Calculated properties

scheelite-type BaWO4 (space group I41/a), at 3 GPa by DFT (PBEsol) → cell volume per atom 15.7 Å3/atom
silicon telluride (space group P-31m) by sX-LDA → computed energy band gap 0.00 eV [observed: Si2Te3 (hexagonal, P-31c): band gap 1.89 eV]
K2Li3I5 (space group C2/m), shear strain of +5.4% between the [001] and [010] directions by HSE06 hybrid DFT → computed energy band gap 4.89 eV
Hg3Mg3Se5Te (space group P3m1) by HSE06 hybrid DFT → formation energy -0.80 eV atom⁻¹
Ag4Sn2S2Te3Se (space group P1) by r2SCAN meta-GGA (remark: without LO-TO splitting) → maximum zone-center phonon frequency (no LO-TO splitting) 283 cm⁻¹
HgMg4S2Te3 (space group R3m) by optB86b-vdW (remark: doubtful: it includes the strain energy of another functional's geometry) → formation energy -0.92 eV atom⁻¹
BS (space group Fmm2) by rev-vdW-DF2 → wavenumber of the lowest-lying optical phonon at the Brillouin zone centre (negative if imaginary) 190.9 cm⁻¹
V2NbFe (space group Fm-3m) by HISS → computed energy band gap 0.00 eV
Hf2Mo (space group Cmcm) by HSEsol+SOC → computed energy band gap 0.00 eV
BaSr3Ni4Si4 (space group I4mm), +2.25% biaxial strain in the (100) plane by HSE06 hybrid DFT (remark: doubtful) → strain-induced change in total energy 4.872 meV atom⁻¹
Ga2In2TeS3Se2 (space group P1) by MGGAC → CBM effective mass 0.25 mₑ
Hf5Zr3S4 (space group Cm) by HSE12s → cell volume per atom 19.6 Å3/atom
NbRuAl2 (space group P4/mmm) by MS0 → cell volume per atom 14.9 Å3/atom
AgSbTe (space group C2/m) by DFT (PBEsol) → formation energy 0.00 eV atom⁻¹
Ag2Zn2AlGaTe6 (space group P1) by HSE06 hybrid DFT → computed energy band gap 1.13 eV
B2PAs (space group Pmc21), +1.2% biaxial strain in the (001) plane by PET-OMat-S (machine-learned potential) (remark: without LO-TO splitting) → maximum zone-center phonon frequency (no LO-TO splitting) 737 cm⁻¹
GdScO3 (space group Pnma), +1% uniaxial strain along [100] by B1WC → net spin moment 1.40 μB per atom
Pb3CdSn2S6 (space group C2/m) by SevenNet-l3i5 (machine-learned potential) → cell volume per atom 25.9 Å3/atom
ZrTiCo2Cu2In2 (space group P-4m2), +1.6% (110) biaxial strain, out-of-plane dimension fixed by HSE06 hybrid DFT → computed energy band gap 0.00 eV
Ca2VO3 (space group Immm), +1.6% uniaxial strain along [010], other dimensions held by HSE06 hybrid DFT → max. Γ phonon freq. (computed cell) 504.9 cm⁻¹, max. atomic spin moment m_s 2.416 μ_B, strain-induced change in total energy 2.524 meV atom⁻¹, uniaxial stress σ (positive in tension) 3.967 GPa
Ba4P2O (space group Cmce), +0.5% equibiaxial strain in (001) by r2SCAN meta-GGA (remark: doubtful) → mean electronic dielectric constant ε_∞ 6.976, static refractive index n(0) averaged over directions 2.641
molybdenum(VI) oxide-II by optB88-vdW → cell volume per atom 12.6 Å3/atom [observed: MoO3 (Pnma): volume 12.68 Å³/atom (293 K, diffraction)]
half-Heusler ScNiBi by DFT (PBEsol) → polycrystalline shear modulus in the Voigt-Reuss-Hill approximation 59.90 GPa, Young's modulus E in the Hill approximation 150.0 GPa, c11 188.2 GPa, c12 57.21 GPa, c44 56.42 GPa
Ti2IrCo5 (space group Amm2) by DFT (PBEsol) → wavenumber of the lowest-lying optical phonon at the Brillouin zone centre (negative if imaginary) 108.8 cm⁻¹
ScSbSe (space group P4/nmm) by HISS+SOC → cell volume per atom 24.1 Å3/atom
PtNiCuAl3 (space group P4mm) by DFT (PBEsol) (remark: without LO-TO splitting) → maximum zone-center phonon frequency (no LO-TO splitting) 368 cm⁻¹
PtCuGa4 (space group P4/mmm) by r2SCAN meta-GGA → ρ_0λ along c 10.39 10⁻¹⁶ Ω m²
BeZn4S4Te (space group R3m), -3.6% strain applied along the [11-20] axis by PET-MAD-S 1.6 (machine-learned potential) → strain-induced change in total energy 7.369 meV atom⁻¹, uniaxial stress σ (positive in tension) -3.237 GPa
Mg2CuInSe4 (space group I-42m) by r2SCAN meta-GGA → volumetric mass density 4.430 g/cc, mean nearest-neighbour distance 2.496 angstrom, a-axis length 5.891 angstrom, cell parameter along the c axis 11.72 angstrom, In-site bond length averaged over the 4 nearest neighbours 2.611 angstrom
MgInAlSe4 (space group I-4), +1.5% biaxial strain in the (110) plane by DFT (PBEsol) → computed energy band gap 1.74 eV
GaBr (space group C2/m), on the lattice of GaCl by HSE06+D3(BJ) → computed lowest direct bandgap 1.092 eV
SnPbSi2O8 (space group Cmm2) by DFT (PBEsol) → cell volume per atom 10.3 Å3/atom